orthorhombic Be3 Mn1 in Pmm2
functional: r2SCAN
bulk modulus K: 108 GPa

monoclinic Fe4 Ge2 Nb7 in C2/m
functional: r2SCAN
shear modulus G: 91 GPa
modulus of elasticity: 234 GPa

triclinic Cu2 Ni1 S5 W1 in P1
functional: r2SCAN+rVV10
ΔH_f: -0.45 eV per atom

triclinic N5 Sc1 Zr3 in P-1
functional: r2SCAN+rVV10
volume: 13.0 Å^3/atom

tetragonal ordered TlSe₀.₅S₀.₅ in P4/mbm
functional: HSE06+D3
HSE06 bulk modulus: 34 GPa
HSE06 shear modulus G: 17 GPa
E (HSE06): 43 GPa
average speed of sound: 1.57 km/s
G_min: 12.6 GPa

monoclinic O5 Sn3 Te1 in P2/m
functional: r2SCAN+rVV10
ΔH_f: -1.62 eV per atom

Mn2CN in P-6m2
functional: r2SCAN
total magnetic moment per atom: 0.00 Bohr magnetons per atom

(NH4)2Rb3Al4TaF22 in P1
functional: HSE06
ΔH_f: -2.75 eV per atom

fluorite-type PtAl2 in Fm-3m, (110) surface
functional: r2SCAN
work function: 4.58 eV

monoclinic Cu3 Ru1 Si3 in C2/m
functional: r2SCAN
density ρ: 7.00 g/cc
energy relative to the most stable decomposition products: 101 meV atom⁻¹
E_coh per atom: 4.75 eV per atom
density of states at the Fermi level: 0.22 per eV per atom

monoclinic Mo1 Se1 Te1 in Cm
functional: r2SCAN+rVV10
shear modulus G: 26 GPa
modulus of elasticity: 66 GPa

γ-SeO₂ in Pmc2₁
functional: r2SCAN+rVV10
volume: 13.9 Å^3/atom
lab value: SeO2 (P42/mbc): volume 14.65 Å³/atom (173 K, diffraction)

rhombohedral Ag1 Bi2 Te4 in R3
functional: r2SCAN+rVV10
remark: the magnetic order is undecided
spontaneous magnetization: 0.00 T

orthorhombic Nb1 Ni1 O5 Y1 in Pbam
functional: r2SCAN+U
ΔH_f: -2.86 eV per atom

monoclinic Ir1 Mo1 O6 in P2₁/c, (100) slab
functional: r2SCAN
surface formation energy: 0.59 J/m²

orthorhombic C1 Fe3 Ni3 in Pbcm
functional: PBEsol
volume: 10.0 Å^3/atom

trigonal Cr2 Mo4 O9 in P-3
functional: r2SCAN+U
ΔH_f: -2.07 eV per atom

orthorhombic Ga1 Mn1 Si1 in Fdd2, without spin polarization
functional: r2SCAN
ΔH_f: -0.03 eV per atom

rhombohedral B2 C1 S2 Si1 in R3m
functional: r2SCAN+rVV10
ΔH_f: -0.39 eV per atom

rhombohedral B1 Ga1 S3 in R-3c
functional: HSE06
calculated direct gap E_g^dir: 0.94 eV
calculated band-gap energy (incl. SOC): 0.77 eV

CaVO3 in P21/m
functional: r2SCAN
density ρ: 3.17 g/cc
E_coh per atom: 6.03 eV per atom
lab value: CaVO3 (perovskite type, Pnma): density 4.291 g/cm³ (X-ray cell volume)

hexagonal Be1 N2 W1 in P6₃mc, (10-13) slab
functional: r2SCAN
remark: may be polar
surface formation energy: 2.94 J/m²

monoclinic Bi2 S3 in P2₁/m, without spin polarization
functional: r2SCAN+rVV10
calculated band gap: 1.13 eV
lab value: Bi2 S3 (phase not stated): band gap 1.3 eV (direct, approximate)

rhombohedral Fe9 Si1 in R-3m, double counting: fixed, bands: pbesol, kelvin: 600
functional: PBEsol+DMFT at 600 K with a fixed double counting, paramagnetic
DMFT-calculated electronic gap of the paramagnet: 0.0 eV
largest persistent on-site moment along one axis in the paramagnetic DMFT solution: 2.24 μ_B
max. local √⟨m_z²⟩ (DMFT): 2.56 μ_B

T′-Nd2CuO4 in I4/mmm
functional: r2SCAN+U
shear modulus G: 68.8 GPa
modulus of elasticity: 179 GPa

Ca4SnBi4 in Cmce
functional: r2SCAN
density ρ: 6.39 g/cc
energy relative to the most stable decomposition products: 66 meV atom⁻¹
E_coh per atom: 3.07 eV per atom
density of states at the Fermi level: 0.20 per eV per atom

monoclinic As2 Se3 Y4 in C2
functional: r2SCAN+rVV10
ΔH_f: -2.03 eV per atom

orthorhombic As1 Mg3 P2 Y1 in Pnma
functional: r2SCAN+rVV10
density ρ: 3.14 g/cc
energy relative to the most stable decomposition products: 79 meV atom⁻¹
E_coh per atom: 3.88 eV per atom

monoclinic Pb1 Sn1 Sr1 in P2/m, start: HSE06
functional: G0W0 from HSE06 with spin-orbit coupling
energy margin of the class assignment at the G0W0 level: 0.79 eV
E_inv (G0W0, negative for inverted bands): -1.51 eV
persistent inversion energy in the single-shot GW approximation: -0.79 eV

cubic B1 Sn1 Y3 in Pm-3m
functional: r2SCAN+rVV10
density ρ: 5.25 g/cc
energy relative to the most stable decomposition products: 62 meV atom⁻¹
E_coh per atom: 5.17 eV per atom
density of states at the Fermi level: 0.26 per eV per atom

monoclinic Al2 S4 Zn1 in P2₁
functional: r2SCANh
calculated direct gap E_g^dir: 4.34 eV
density ρ: 2.36 g/cc
energy relative to the most stable decomposition products: 128 meV atom⁻¹
lab value: Al2 S4 Zn1 (β', P63mc): density 2.63 g/cm³ (298 K)

orthorhombic Ba2 Ge1 P4 Si1 in Pbca
functional: r2SCAN
ΔH_f: -0.76 eV per atom